DFT results

CsSnI₂Cl (P4/mmm, tetragonal) by r2SCAN => average electron effective mass 0.09 mₑ
CsRbCu₂O₄ (Amm2, orthorhombic), (010) face, film thickness 7.6 Å by PBEsol => mean NN distance 2.055 Å, slab thickness between the outermost nuclei 5.178 Å, shortest interatomic distance 1.823 Å
body-centered cubic W by r2SCAN => DOS within ~0.4 eV of EF 0.423 states/eV per atom, polarization-averaged intraband plasma energy 7.603 eV, orientation-averaged ρλ product 8.780 10⁻¹⁶ Ω m² [measured: plasma energy 6.2 eV (295 K, Drude fit); W (Im-3m): product of resistivity and mean free path 10.1 10⁻¹⁶ Ω m² (film, by Fuchs' model, Fuchs-Sondheimer fit of resistivity against thickness)]
TiNbSi₄ (Amm2, orthorhombic) by PBEsol => E_form -0.59 eV atom⁻¹